DFT results

- Ca4Cu3AuGa2 (No. 8), -1% biaxial strain in the (001) plane: r²SCAN lowest optical-branch frequency at the BZ center (negative for an imaginary mode) 63.86 cm⁻¹
- chromium dinitride (No. 187): RPA@r2SCAN formation energy from the elements -0.20 eV/atom
- ScNiSi (No. 189): GGA-PBEsol mean atomic volume 14.2 A^3/atom [experiment: ScNiSi (Pnma): volume = 14.81 Å³/atom (diffraction)]
- BaZn2Pb3S6 (No. 12): r²SCAN (remark: without LO-TO splitting) ω_max(Γ) 313 cm⁻¹